According to PET-OMat-S (machine-learned potential), Fe3Pd (P-3m1) has a lowest zone-centre optic mode frequency (negative when imaginary) of 25.83 cm⁻¹.

At the r2SCAN level, BaAlGe (#187) shows an elastic modulus C13 of 21.31 GPa, an elastic modulus C33 of 75.78 GPa, an elastic modulus C44 of 36.01 GPa, a Poisson's ratio (Voigt–Reuss–Hill average) of 0.188, a longitudinal wave velocity of the polycrystalline aggregate of 4.613 km s⁻¹ and a speed of sound (shear waves, polycrystal) of 2.860 km s⁻¹.

According to LDA, TaFeSb (F-43m) (on the lattice of VFeSb) (remark: without LO-TO splitting) has a highest phonon wavenumber at q = 0 (without LO–TO splitting) of 328 cm⁻¹.

According to PBEsol, YTaO4 (#115) has a mass density of 8.247 g/cm3, a nearest-neighbor distance averaged over all atoms of 2.097 Å, a lattice parameter along the a axis of 3.555 Å, a lattice constant c of 5.320 Å and an average distance from the Y site to its 4 nearest neighbors of 2.170 Å. In the lab, YTaO4 (phase not stated) shows a density of 7.5 g/cm³ (Nb-activated phosphor).

According to rev-vdW-DF2, Ge2BiSbTe5 (#160) (biaxially strained by -0.8% in the (0001) plane) has a volume per atom of 30.9 Å^3/atom.

At the PBEsol level, Lu2FeCoC2 (Pmmm) (-1.2% biaxial strain in the (100) plane) shows a lattice parameter along the a axis of 3.554 Å, a lattice parameter b of 3.560 Å, a lattice constant c of 6.421 Å, a mass density of 9.989 g/cm3, a nearest-neighbor distance averaged over all atoms of 1.984 Å and a shortest center-to-vertex distance in the Fe coordination polyhedron of 1.780 Å.

At the PBE level, InGa3Al2P6 (#8) (biaxially strained by +0.8% in the (100) plane) shows a volume per atom of 22.0 Å^3/atom.

At the PW91 level, CuSnO2 (#99) (uniaxial strain ∥ [001]: +3%) shows an average DOS within approximately ±0.2 eV of the Fermi level of 0.416 states/eV per atom and an average band velocity magnitude at EF of 3.373 10⁵ m/s.

At the PBEsol level, LaScB4C4 (#83) shows a volume per atom of 10.3 Å^3/atom.

According to MACE-MPA-0 (machine-learned potential), Zr3N4 (I-43d) has a Hill-averaged shear modulus GH of 9.93 GPa, a Young's modulus (Voigt–Reuss–Hill average) of 28.36 GPa, an elastic modulus C11 of 66.62 GPa, an elastic modulus C12 of 64.03 GPa, an elastic modulus C44 of 27.23 GPa and a Poisson's ratio (Voigt–Reuss–Hill average) of 0.427. In the lab, Zr3N4 (Pnma) shows a Young's modulus of 171.5 GPa (film, mean of five paired hardness and modulus readings).

According to PBEsol, Ni9Al2Ge (#123) (biaxially strained by +0.75% in the (100) plane) has a lattice constant c of 10.65 Å, a mass density of 8.254 g/cm3, a nearest-neighbor distance averaged over all atoms of 2.484 Å, a shortest center-to-vertex distance in the Ni coordination polyhedron of 2.482 Å, a distance from Ni to its farthest first-shell neighbor of 2.517 Å and an out-of-plane strain ε⊥ for the (100) orientation of -0.920 %.

At the GLLB-SC level, GaAlAsP (Pm) (-4.5% uniaxial strain along [010]) shows a mh* (harmonic average over directions) of 0.259 m_0.

At the PBE level, tetragonal SrTiO3 (biaxially strained by -1.2% in the (001) plane) shows a strain energy of 3.605 meV atom⁻¹ and a mean biaxial stress (tension positive) of -3.729 GPa.

According to LDA, TiCo2Ni (P4/mmm) (+1.6% biaxial strain in the (100) plane, other dimensions held) has an average DOS within approximately ±0.2 eV of the Fermi level of 1.054 states/eV per atom, an average band velocity magnitude at EF of 2.227 10⁵ m/s, a spin polarisation near the Fermi level of -42.40 % and a max. atomic spin moment ms of 0.824 Bohr magnetons.

At the PBE+SOC level, GeSi2O6 (#5) shows a volume per atom of 13.6 Å^3/atom.

At the PET-OMat-S (machine-learned potential) level, BiVSe4 (#11) (P21/m before relaxation) shows a volume per atom of 33.2 Å^3/atom.